First-principles data

Task: estimate the PBEsol result for In2Te5 [I4/m, tetragonal] (remark: doubtful).
Answer: static dielectric constant 25

Q: What does PET-OMAD-S (machine-learned potential) give for Sr2Au3Si [Pmm2, orthorhombic]?
A: The shear modulus (Hill average) is 23.24 GPa, the Young's modulus (Hill average) is 61.45 GPa, the Poisson's ratio (Hill average) is 0.322, the longitudinal speed of sound in a polycrystal is 3.117 km/s, the transverse speed of sound in a polycrystal is 1.597 km/s and the elastic Debye temperature is 184.3 K.

Task: estimate the PBEsol result for Rh4Co [I4/m].
Answer: density of states within about 0.2 eV of the Fermi level 1.355 states/eV per atom, spin polarisation near the Fermi level -1.59 %, shear modulus (Hill average) 155.0 GPa, Young's modulus (Hill average) 390.6 GPa, elastic constant C11 450.6 GPa and elastic constant C12 166.3 GPa

Task: estimate the PET-OMAD-S (machine-learned potential) result for Li2GeMoN4 [I-4] (+2% biaxial strain in the (001) plane, other dimensions held).
Answer: energy relative to the unstrained cell 4.758 meV/atom and mean in-plane stress, positive in tension 3.134 GPa

Task: estimate the r2SCAN result for Ca2SbF [Pmmn, orthorhombic] (remark: without LO-TO splitting).
Answer: highest zone-center phonon 278 cm-1

Task: estimate the PBEsol result for In2Al5N4As3 [Cm, monoclinic].
Answer: formation energy -0.5 eV/atom

Task: estimate the RS-DDH result for GaAl2BP4 [Pmm2, orthorhombic] (at 3 gigapascals).
Answer: calculated band gap 1.5 eV

Task: estimate the PBEsol result for CaAlGaPo4 [I222, orthorhombic].
Answer: bulk modulus 29 GPa

Task: estimate the HSE06 result for SiP [I4mm, tetragonal].
Answer: calculated band gap 0.0 eV
In experiments on SiP (Cmc21), the band gap is 1.71 eV.

Q: What does LDA give for rock-salt CdS [Fm-3m] (+1% biaxial strain in the (110) plane)?
A: The energy relative to the unstrained cell is 1.598 meV/atom and the mean in-plane stress, positive in tension is 1.351 GPa.

Q: What does PBEsol give for HfAsP [P4/nmm, tetragonal]?
A: The elastic constant C33 is 273.7 GPa, the elastic constant C44 is 36.19 GPa, the Drude plasma energy (mean over directions) is 4.875 eV, the Drude plasma energy (in the basal plane) is 5.694 eV, the Drude plasma energy (along c) is 2.536 eV and the resistivity times mean free path, ρλ (mean over directions) is 14.64 10⁻¹⁶ Ω m².

Task: estimate the r2SCAN+SOC result for Mg2Cd3S5 [R-3m, rhombohedral].
Answer: calculated band gap 1.3 eV

Task: estimate the r2SCAN result for InBN2 [P-4m2, tetragonal] (-1.5% [001] uniaxial strain).
Answer: volume 10 Å³/atom

Q: What does PET-MAD-S 1.6 (machine-learned potential) give for Lu2InSe [R-3m, rhombohedral]?
A: The bulk modulus is 64 GPa.

Q: What does LDA give for MgNi2P2 [Fmmm]?
A: The volume is 13 Å³/atom.

Q: What does r2SCAN+SOC give for Hf2TaC3 [I4/mmm, tetragonal]?
A: The formation energy is -1.0 eV/atom.

Q: What does BEEF-vdW give for Ta2AsP [Imm2, orthorhombic]?
A: The calculated band gap is 0.0 eV.

Task: estimate the LDA result for Ba2SrSc [Pmmm].
Answer: lowest optical phonon at the zone centre (negative if imaginary) 36.56 cm⁻¹

Q: What does LDA give for Pb2HgSn2S5 [R-3m, rhombohedral]?
A: The volume is 23 Å³/atom.

Q: What does r2SCAN give for MoWAl [Fmm2, orthorhombic]?
A: The electron-phonon coupling constant λ is 1.002 and the electrons' mean free path at 300 K is 2.751 nm.

Task: estimate the HSE06 result for D022 TaPd3 (+1.2% [100] uniaxial strain).
Answer: volume 15 Å³/atom
When unstrained TaPd3 (I4/mmm) is measured, the volume is 15.01 Å³/atom (diffraction).

Task: estimate the LDA result for Ca3InAsO3 [P6_3/mmc, hexagonal] (remark: doubtful: the gap is so narrow that the bands may be crossed or inverted).
Answer: calculated band gap 0.1 eV

Task: estimate the r2SCAN result for tetragonal SrNbO3.
Answer: lattice constant a 5.683 Å, lattice constant c 8.109 Å, density 5.795 g/cm³ and mean distance to the nearest neighbour 2.158 Å

Q: What does HISS give for NiAs-type NbS (+2% [1-100] uniaxial strain)?
A: The volume is 15 Å³/atom.
In experiments on unstrained NbS (P63/mmc), the volume is 15.42 Å³/atom (diffraction).

Task: estimate the r2SCAN+SOC result for W2Al [I4/mmm, tetragonal].
Answer: calculated band gap 0.0 eV

Task: estimate the r2SCAN result for Cu2InAlS4 [I-42m, tetragonal].
Answer: volume 20 Å³/atom

Q: What does HISS give for Ag2Pd2Al3 [Imm2, orthorhombic] (remark: doubtful: it relaxed to a cell whose proportions differ from the given one's by over 8%)?
A: The density of states within about 0.4 eV of the Fermi level is 0.258 states/eV per atom and the energy of mixing from Ag4Al3 and Pd4Al3 in the Immm structure is -41.22 meV/atom.

Q: What does PBEsol give for TaW2N3 [R32, rhombohedral]?
A: The formation energy is -0.6 eV/atom.

Task: estimate the PBEsol+DMFT result for LaMn2Ge2N [Cmmm] (+2% biaxial strain in the (001) plane, other dimensions held).
Answer: largest lasting moment of a d shell in the paramagnet 2.650 μB and largest instantaneous moment of a d shell 3.023 μB

Task: estimate the PBEsol result for stannite Cu2HgSnSe4 (+0.5% [110] uniaxial strain).
Answer: energy relative to the unstrained cell 0.115 meV/atom and uniaxial stress, positive in tension 0.305 GPa

Task: estimate the HSE06 result for PdCuP2 [P-3m1, trigonal].
Answer: density of states within about 0.4 eV of the Fermi level 0.304 states/eV per atom

Q: What does N12 give for ZnRh2Ga [Fm-3m, cubic]?
A: The volume is 13 Å³/atom.